Compound & Symmetry & System & Functional & Remark & Highest zone-center phonon [cm-1] & experiment \\
\hline
MnFePdGa & F-43m & - & r2SCAN & doubtful; without LO-TO splitting & 227 & - \\
tetragonal SrAuSi & I$\bar{4}$m2 & - & PBEsol & without LO-TO splitting & 370 & - \\
tetragonal BaAu$_{2}$Sn$_{2}$ & I4/mmm & - & MACE-MPA-0 (machine-learned potential) & without LO-TO splitting & 116 & - \\
F6 Na1 Ru1 & R-3, #148 & - & AM05 & without LO-TO splitting & 642 & - \\
CaAgGa2Ge & I4mm & - & MACE-MPA-0 (machine-learned potential) & without LO-TO splitting & 204 & - \\
Ba2MgTeO6 & Fm-3m & - & LDA & without LO-TO splitting & 728 & highest zone-centre phonon = 724 cm⁻¹ (powder, Raman) \\
rhombohedral SnCd$_{4}$SeTe$_{4}$ & R3m & - & PET-OMAD-S+D3(BJ) (machine-learned potential) & without LO-TO splitting & 183 & - \\
monoclinic indium orthotantalate & - & +2.25% shear strain between [100] and [010] & r2SCAN & without LO-TO splitting & 821 & unstrained InTaO4 (P2/c): highest zone-centre phonon = 829 cm⁻¹ (powder, Raman scattering) \\